Q: What does PET-MAD-S 1.6+D3(BJ) (machine-learned potential) give for C₉H₈INO₂S [P1̄, #2] (at 1.5 GPa)?
A: The atomic volume is 10.9 Å³ per atom.
Experiment gives C9H8INO2S (P-1) at ambient pressure a volume of 12.69 Å³/atom (298 K, diffraction).

Q: What does LAK give for ScPtCuSn [F4̄3m, #216]?
A: The atomic volume is 17.6 Å³ per atom.

Task: estimate the r2SCAN result for RbGeCl₃ (rubidium germanium chloride) [R3̄, #148].
Answer: atomic volume 37.1 Å³ per atom
Measurements on RbGeCl3 (P21/m) find a volume of 30.86 Å³/atom (diffraction).

Task: estimate the r2SCAN-L result for BaAg₂SnSSe₃ [Cm, #8].
Answer: atomic volume 27.6 Å³ per atom